| crystal | symmetry | experiment | method | computed band gap [eV] |
|---|---|---|---|---|
| tetragonal SrTiO3 | I4/mcm | band gap 3.2 eV (single crystal, 4.2 K, spectroscopic ellipsometry) | an optimally tuned hybrid with spin-orbit coupling | 3.65 |